DFT-PBEsol run on TaCSi [P3₂12] finished: volume per atom = 11.8 Å3/atom
DFT (r2SCAN) run on In₃Al₂P₂Sb₃ [Imm2] (remark: doubtful: it includes the strain energy of another functional's geometry) finished: formation energy from the elements = -0.28 eV per atom
PET-OMat-S (machine-learned potential) run on m-zirconia, (001) biaxial strain, ε = -2% finished: volume per atom = 11.8 Å3/atom [experiment: unstrained ZrO2 (P21/c): volume 11.70 Å³/atom (diffraction)]
DFT-PBE run on Ni [Fm-3m], -1.5% biaxial strain in the (111) plane finished: volume per atom = 10.8 Å3/atom [experiment: unstrained Ni (Fm-3m): volume 10.94 Å³/atom (293 K, diffraction)]
PET-OMat-S (machine-learned potential) run on LaMnAu₂ [P4/mmm] finished: volume per atom = 21.4 Å3/atom
DFT-PBEsol run on BaBiO2Br [I4mm], +2% uniaxial strain along [110] finished: volume per atom = 22.5 Å3/atom
RPBE+D3 run on Se [P3121] (remark: doubtful: it relaxed to a cell whose proportions differ from the given one's by over 8%) finished: isotropic shear modulus μ (Hill approximation) = 9.51 GPa, polycrystalline Young's modulus (Hill) = 23.45 GPa, elastic stiffness coefficient c11 = 15.59 GPa, elastic stiffness coefficient c12 = 4.20 GPa, elastic stiffness coefficient c13 = 15.27 GPa [experiment: Se (amorphous): shear modulus 3.74 GPa (glass, listed for glass transition range), Young's modulus 9.62 GPa]
PBE+rVV10L run on 4H-silicon carbide finished: calculated electronic band gap = 2.18 eV [experiment: band gap 3.23 eV (4H, approximate)]
DFT (r2SCAN) run on ZrTi3Si3Ge [Pm] finished: D(E) averaged from about 0.2 eV below to about 0.2 eV above EF = 0.273 states/eV per atom
MACE-MPA-0 (machine-learned potential) run on AgCuAl [Imm2], +1% uniaxial strain along [001] finished: volume per atom = 14.7 Å3/atom
DFT-PBEsol run on YAl₃N₄ [P4̄3m] finished: harmonic mean of the directional hole effective masses = 1.454 mₑ
DFT-PBEsol run on LiSb [P4/mmm] finished: mass per unit volume = 5.060 g/cm^3, average nearest-neighbor distance ⟨dNN⟩ = 3.088 angstrom, length of lattice vector a = 3.133 angstrom, cell length c = 4.302 angstrom, average distance from the Sb site to its 12 nearest neighbors = 3.103 angstrom
DFT-PBEsol run on PdPt3Ge4 [Pm], on the lattice of Ni3PdGe4 finished: average nearest-neighbor distance ⟨dNN⟩ = 2.414 angstrom, average distance from the Pt site to its 10 nearest neighbors = 2.600 angstrom
MS2 run on ZnBC [P6̄m2] finished: D(E) averaged from about 0.2 eV below to about 0.2 eV above EF = 0.245 states/eV per atom
r2SCAN+D3(BJ) run on K₂Hg₃Si₂S₈ [C2], keeping the K₂Hg₃Ge₂S₈ lattice finished: calculated electronic band gap = 1.87 eV
PET-OMat-S (machine-learned potential) run on Ga₂Al₂PAs₃ [Cm] finished: formation energy from the elements = -0.43 eV per atom